Calculated properties

ScHfN (space group #187) by HISS+SOC => mean atomic volume 15.4 Å³ per atom
CrWF<sub>6</sub> (space group #148) by MACE-MPA-0 (machine-learned potential) => mean atomic volume 14.6 Å³ per atom
PbCdSSe (space group #12) by vdW-DF2 => mean atomic volume 27.9 Å³ per atom
ZrVW<sub>4</sub> (space group #216) by LAK => mean atomic volume 17.8 Å³ per atom
CaRe<sub>2</sub>O<sub>8</sub> (space group #164) by r2SCAN+D3(BJ) => mean atomic volume 15.8 Å³ per atom
CaRhN (space group #123) by r2SCAN-L => mean atomic volume 16.1 Å³ per atom
HfMoN2 (space group Pmma) by DFT-PBEsol => mean atomic volume 10.6 Å³ per atom
Ba<sub>2</sub>ZrTiO<sub>6</sub> (space group #225), +0.75% uniaxial strain along [111] by TM => mean atomic volume 13.8 Å³ per atom
Ta<sub>3</sub>Cu (space group #123) by DFT-r2SCAN => mean atomic volume 16.5 Å³ per atom
LiSc<sub>2</sub>TaO<sub>6</sub> (space group #146) by DFT-HSE06 => mean atomic volume 11.6 Å³ per atom
NbFeCoSi (space group #216) by DFT-PBEsol => mean atomic volume 12.2 Å³ per atom
AgCdHgGaTe<sub>4</sub> (space group #82) by AM05 => mean atomic volume 32.4 Å³ per atom
AgAlS<sub>2</sub> (space group #115), at 1.5 GPa by r2SCAN+D3(BJ)-ATM => mean atomic volume 20.5 Å³ per atom; vs expt.: AgAlS2 (P3m1) at ambient pressure: volume 18.14 Å³/atom (diffraction)
calcite CaCO<sub>3</sub> (space group #167), at 16 GPa by DFT (LDA) => mean atomic volume 10.0 Å³ per atom; vs expt.: CaCO3 (R-3c) at ambient pressure: volume 12.24 Å³/atom (diffraction)
ZrGeTe (space group #129) by DFT-PBEsol => mean atomic volume 21.1 Å³ per atom; vs expt.: volume 21.42 Å³/atom (diffraction)
LiBeP (space group #166) by DFT-r2SCAN => mean atomic volume 13.3 Å³ per atom; vs expt.: LiBeP (P4/nmm): volume 13.15 Å³/atom (diffraction)